First-principles data

DFT-HSE06 predicts that In<sub>3</sub>AlP<sub>3</sub>Sb (Pmm2, orthorhombic) ((100) biaxial strain, ε = +1%) has a maximum first-shell bond length around indium of 2.793 Å and an out-of-plane strain ε<sub>⊥</sub> for the (100) orientation of -0.625 %. DFT-HSE06 gives Ca<sub>2</sub>Rh<sub>2</sub>Mg (Immm, orthorhombic) a computed band gap of 0.0 eV. DFT-r2SCAN gives ReWCr<sub>10</sub> (C2/m, monoclinic) (remark: doubtful) a spin polarization P close to the Fermi level of 10.77 %, a frequency of the highest optical mode at Γ in the computed cell of 309.9 cm-1, a maximum local spin moment of 2.468 μ_B and a ΔE<sub>mix</sub> vs. Cmmm WCr<sub>5</sub> and Cmmm ReCr<sub>5</sub> of -3.554 meV atom⁻¹. AM05 predicts that CaSi<sub>2</sub>O<sub>5</sub> (C2/c, monoclinic) (keeping the CaGe<sub>2</sub>O<sub>5</sub> lattice) has a computed band gap of 3.7 eV. DFT-PBEsol gives GaZn<sub>2</sub>Ge (R3m, rhombohedral) a ρλ along the c-axis of 5.539 10⁻¹⁶ Ω m². PET-OMAD-S (machine-learned potential) gives SnSi4C5 (Imm2) a compression modulus of 193 GPa. DFT-HSE06 predicts that ordered Cd<sub>0.5</sub>Zn<sub>0.5</sub>Te (P3m1, trigonal) (remark: doubtful) has a computed band gap of 0.2 eV. SOGGA predicts that TiMoGe<sub>2</sub>Si<sub>2</sub> (Amm2, orthorhombic) (uniaxial strain ∥ [001]: -1%) has a N(E) within ~0.2 eV of E<sub>F</sub> of 0.410 states/eV per atom, a strain energy per atom of 1.584 meV atom⁻¹ and a uniaxial stress (+ tensile, − compressive) of -3.418 GPa. DFT-r2SCAN predicts that MgSn<sub>2</sub>S<sub>2</sub>Se (Immm, orthorhombic) (remark: without LO-TO splitting) has an ω<sub>max</sub>(Γ) of 213 cm-1. DFT-r2SCAN predicts that Ta<sub>2</sub>VC<sub>3</sub> (P4/nmm, tetragonal) (keeping the Ta<sub>2</sub>NbC<sub>3</sub> lattice) has a N(E) within ~0.4 eV of E<sub>F</sub> of 0.443 states/eV per atom. r²SCAN+rVV10 gives TiWSe<sub>2</sub>Te<sub>2</sub> (P-6m2, hexagonal) a lowest Γ-point phonon frequency excluding acoustic modes (imaginary reported as negative) of 20.32 cm-1. r²SCAN+D4 predicts that silver indium diselenide (R-3m, rhombohedral) ((11-20) biaxial strain, ε = +1.5%) has an average volume per atom of 23 Å^3/atom. In the lab, unstrained AgInSe2 (I-42d) shows a volume of 27.00 Å³/atom (diffraction). rVV10 predicts that NiO2 (R-3m) has a lowest Γ-point phonon frequency excluding acoustic modes (imaginary reported as negative) of 471.1 cm-1. DFT-PBEsol predicts that KTlSeS (Ima2, orthorhombic) (+2.25% uniaxial deformation along [010], cell otherwise fixed) has a lowest Γ-point phonon frequency excluding acoustic modes (imaginary reported as negative) of 40.71 cm-1. DFT-PBEsol predicts that LiTiPdGa (F-43m, cubic) has a heat of formation of -0.6 eV/atom. DFT-HSE06 predicts that CaYNO (P4/mmm, tetragonal) has an average volume per atom of 14 Å^3/atom. DFT-PBEsol predicts that ordered In<sub>0.5</sub>Ga<sub>0.5</sub>N (R-3m, rhombohedral) ((10-10) biaxial strain, ε = -0.8%) (remark: doubtful) has a static k value of 50. optB86b-vdW gives ordered Si<sub>0.5</sub>Ge<sub>0.1</sub>Sn<sub>0.4</sub> (R3m, rhombohedral) (pressure: 1 GPa) a N(E) within ~0.2 eV of E<sub>F</sub> of 0.028 states/eV per atom. DFT-r2SCAN predicts that C3Ge2Si (Imm2) has an average volume per atom of 12 Å^3/atom. SCAN gives L12 ScRh<sub>3</sub> a N(E) within ~0.2 eV of E<sub>F</sub> of 0.859 states/eV per atom and an average v<sub>F</sub> of 4.236 10⁵ m/s. DFT-HSE06 predicts that LaCoP (I4<sub>1</sub>md, tetragonal) (remark: doubtful: a missing or small moment may come from starting with too little spin, or none) has a lowest Γ-point phonon frequency excluding acoustic modes (imaginary reported as negative) of 80.17 cm-1. DSH gives strontium carbonate (Imm2, orthorhombic) (keeping the BaCO<sub>3</sub> lattice) a computed direct band gap of 8.528 eV. DFT (LDA) gives InGaSb2 (Pmm2) an average volume per atom of 25 Å^3/atom. DFT-HSE06 gives Hf<sub>3</sub>Cu<sub>2</sub> (I4/mmm, tetragonal) (pressure: 4 GPa) a lowest Γ-point phonon frequency excluding acoustic modes (imaginary reported as negative) of 87.91 cm-1.